{"formula": "RbBr2", "sg": "I4/mmm", "xc": "evGW0@PBEsol", "calculated minimum direct band gap [eV]": 4.972}
{"formula": "NiCoSi2", "sg": "P21", "xc": "mBEEF", "calculated bandgap energy [eV]": 0.00}
{"formula": "InCoIrHf", "sg": "Imm2", "xc": "HSE", "mean atomic volume [Å3/atom]": 16.5}
{"formula": "ordered Hf0.5Ti1.5P", "sg": "I4mm", "xc": "GGA-PBEsol", "lowest zone-center optical phonon frequency (negative if imaginary) [cm-1]": 135.0, "phonon contribution to the basal-plane electrical resistivity at 300 K [μΩ·cm]": 15.89, "phonon contribution to the c-axis resistivity at 300 K [μΩ·cm]": 50.48, "electron-phonon mass enhancement parameter λ": 0.260, "electron mean free path at 300 K [nm]": 7.799}
{"formula": "GaAl4Sb5", "sg": "I-4m2", "xc": "PET-OMAD-S+D3(BJ) (machine-learned potential)", "mean atomic volume [Å3/atom]": 28.1}
{"formula": "La3CuGeSe7", "sg": "P63", "xc": "PET-MAD-S 1.6 (machine-learned potential)", "mean atomic volume [Å3/atom]": 25.9, "experiment": "volume 25.46 Å³/atom (diffraction)"}
{"formula": "Mg3Zn2Te5", "sg": "I-4m2", "xc": "DFT-LDA", "mean atomic volume [Å3/atom]": 30.7}
{"formula": "ZrHfPb2O6", "sg": "P1", "case": "at p = 3 GPa", "xc": "PET-OMat-S (machine-learned potential)", "mean atomic volume [Å3/atom]": 14.3}
{"formula": "L10 PdPt", "xc": "HSE", "near-Fermi-level density of states (DOS, window half-width ≈ 0.2 eV) [states/eV per atom]": 1.140, "average band velocity magnitude at E_F [10⁵ m/s]": 4.681}
{"formula": "InLiCs2Cl6", "sg": "Fm-3m", "case": "at p = 1 GPa", "xc": "r²SCAN", "lowest zone-center optical phonon frequency (negative if imaginary) [cm-1]": 57.85, "average electronic part of the relative permittivity": 3.000, "zero-frequency electronic refractive index (directional average)": 1.732, "n_e − n_o": 0.000}
{"formula": "ScGe2TaO6", "sg": "Amm2", "xc": "PET-OMAD-S (machine-learned potential)", "bulk modulus [GPa]": 105}
{"formula": "In2Au2ZrScMg2", "sg": "P-4m2", "xc": "vdW-DF3-opt2", "ΔH_f [eV per atom]": -0.46}